compound  space group  case  method  result  measured
Zn(OH)F  Pmn21  -  r2SCAN+rVV10  V/N 8.9 A^3/atom  Zn(OH)F (Pnma): volume = 9.38 Å³/atom (diffraction)
orthorhombic strontium titanate (SrTiO<sub>3</sub>)  Ima2  -  r2SCAN  V/N 11.9 A^3/atom  SrTiO3 (Pm-3m): volume = 11.91 Å³/atom (diffraction)
HfV2H5  R3  -  r2SCAN  total magnetic moment per atom 0.00 Bohr magnetons per atom  -
orthorhombic DyRhGe<sub>2</sub>  Immm  -  r2SCAN  formation energy -0.90 eV atom⁻¹  -
chalcopyrite CuGaS2  I-42d  -  r2SCANh  calculated band-gap energy 2.03 eV  band gap = 2.38 eV (chalcopyrite, 298 K)
orthorhombic sodium bismuth titanate (NaBiTi<sub>2</sub>O<sub>6</sub>)  Cmc2<sub>1</sub>  -  r2SCAN+rVV10  lowest Γ-point optical vibrational wavenumber 52 1/cm; highest zone-centre phonon wavenumber with the longitudinal-optical (LO) correction 879 1/cm  -
rhombohedral CsPdF<sub>3</sub>  R-3m  -  HSE06  maximum local magnetic moment 1.43 μ_B; saturation magnetic polarisation J<sub>s</sub> 0.13 T  -
monoclinic Tl<sub>4</sub>GeS<sub>4</sub>  Cc  -  r2SCAN+rVV10  calculated band-gap energy 1.93 eV  Tl4GeS4 (phase not stated): band gap = 2.1 eV
orthorhombic Lu<sub>6</sub>Ir<sub>2</sub>Al  Immm  -  r2SCAN  ρ<sub>calc</sub> 11.44 g/cm^3; decomposition energy ΔE<sub>d</sub> (compound minus competing phases) 25 meV per atom; energy of cohesion 5.53 eV atom⁻¹; DOS at the Fermi level 0.77 per eV per atom  -
Hg9O8F2  P-1  -  r2SCAN+D4  V/N 16.8 A^3/atom  -
orthorhombic calcium heptafluorotantalate (CaTaF<sub>7</sub>)  Cmcm  -  HSE06  calculated lowest direct bandgap 7.26 eV; ρ<sub>calc</sub> 3.72 g/cm^3; decomposition energy ΔE<sub>d</sub> (compound minus competing phases) -49 meV per atom  -
LaPO4  I-42m  -  HSE06  calculated band-gap energy 6.80 eV  LaPO4 (P21/c): band gap = 8.7 eV
tetragonal ScMgSn  I4/mmm  -  r2SCAN  shear modulus 40 GPa; Young's modulus E 100 GPa  -
trigonal K<sub>2</sub>Pd<sub>2</sub>Sn  P-3m1  -  r2SCAN  formation energy -0.34 eV atom⁻¹  -
hexagonal TmAuSi  P6<sub>3</sub>/mmc  -  PBE  formation energy -0.80 eV atom⁻¹  -
monoclinic Pd<sub>4</sub>BiSb<sub>12</sub>  P2<sub>1</sub>  -  r2SCAN  ρ<sub>calc</sub> 7.82 g/cm^3; decomposition energy ΔE<sub>d</sub> (compound minus competing phases) 49 meV per atom; energy of cohesion 3.09 eV atom⁻¹; DOS at the Fermi level 0.30 per eV per atom  -
TaIrB2  Pnma  -  PBE  total magnetic moment per atom 0.00 Bohr magnetons per atom  -
fluorite-type PtSn<sub>2</sub>  -  -  PBE  shear modulus 25.8 GPa; Young's modulus E 71 GPa  -
hexagonal NaBaBi  P6<sub>3</sub>mc  -  PBE  total magnetic moment per atom 0.00 Bohr magnetons per atom  -
FeCrF6  R-3  -  r2SCAN+U  total magnetic moment per atom 0.25 Bohr magnetons per atom  -
monoclinic Al<sub>3</sub>SbSe<sub>4</sub>  C2/m  start: r²SCAN  G0W0@r2SCAN  smallest vertical quasi-particle gap at the G₀W₀ level with an r²SCAN reference 3.00 eV; difference between the direct and fundamental band gaps (G0W0 from r2SCAN) 0.45 eV  -
rhombohedral Ni<sub>5</sub>Ga<sub>4</sub>  R-3  without spin polarization  r2SCAN  formation energy -0.34 eV atom⁻¹  -
LaCo2  R3m  double counting: fixed, kelvin: 600  PBEsol+DMFT at 600 K with a fixed double counting, paramagnetic  DMFT spectral gap in the paramagnetic state 0.0 eV; m*/m<sub>DFT</sub> from DMFT 2.0; DMFT Sommerfeld coefficient per mole of formula units 30.1 mJ/(mol K²); largest long-lived local moment of the paramagnet along a single axis from dynamical mean-field theory 0.6 μ_B; maximum DMFT instantaneous local moment √⟨m_z²⟩ 1.56 μ_B  -
tetragonal CdMn<sub>2</sub>S<sub>4</sub>  I4<sub>1</sub>/amd  -  r2SCAN+rVV10  total magnetic moment per atom 0.00 Bohr magnetons per atom  -
tetragonal KMn<sub>2</sub>Sb<sub>2</sub>  I4/mmm  -  r2SCAN  ρ<sub>calc</sub> 4.83 g/cm^3; energy of cohesion 2.90 eV atom⁻¹; DOS at the Fermi level 0.231 per eV per atom  -
orthorhombic SiH<sub>2</sub>Cl<sub>2</sub>  Cmc2<sub>1</sub>  -  r2SCAN+D4  formation energy -0.75 eV atom⁻¹  -
BaNiO2 (barium nickel oxide)  Cmcm  -  a test of r2SCAN+U's magnetic order (no splitting calculated)  average altermagnetic splitting ⟨ΔE⟩ from HSE06 0.000 eV  -
Li3OsAl2  P4/nmm  -  r2SCAN  formation energy -0.27 eV atom⁻¹  -
cubic Tl<sub>3</sub>NbS<sub>4</sub>  I-43m  -  HSE06  calculated lowest direct bandgap 3.13 eV; calculated SOC-corrected band gap 2.60 eV  band gap = 2.58 eV
monoclinic Ba<sub>12</sub>Cr<sub>10</sub>B<sub>2</sub>O<sub>31</sub>  C2  -  r2SCAN+U  ρ<sub>calc</sub> 5.67 g/cm^3  -
scheelite-type strontium molybdate  -  -  r2SCANh  calculated band-gap energy 5.08 eV  -
rhombohedral RaPbBr<sub>4</sub>  R-3m  -  vdW-DF-cx  ρ<sub>calc</sub> 5.81 g/cm^3; decomposition energy ΔE<sub>d</sub> (compound minus competing phases) 48 meV per atom  -